Benchmark for Rb2WBr6 (Fm-3m)

Volume. In the lab it is 32.06 Å³/atom (diffraction). Calculations give 31.82 Å³/atom with PET-MAD-S 1.6 (machine-learned potential), 34.31 Å³/atom with PBE, 32.24 Å³/atom with r2SCAN, 30.74 Å³/atom with PBEsol, 35.19 Å³/atom with PET-OMat-S (machine-learned potential), 33.37 Å³/atom with HSE06, 30.91 Å³/atom with rev-vdW-DF2 and 31.28 Å³/atom with rVV10+U.

Lattice constant a. Experiment gives 10.5 Å (cubic) and 10.489 Å (diffraction). Calculations give 10.73 Å with PBE, 10.34 Å with PBEsol and 10.51 Å with r2SCAN.

Formation energy. Measurements give -1106 kJ/mol, or -1.274 eV/atom (formation enthalpy, single crystal, 298 K). Calculations give -1.174 eV/atom with PBEsol, -1.214 eV/atom with PET-OMat-S (machine-learned potential), -1.317 eV/atom with PET-MAD-S 1.6 (machine-learned potential), -1.308 eV/atom with r2SCAN, -1.104 eV/atom with HSE06 and -1.127 eV/atom with PBE.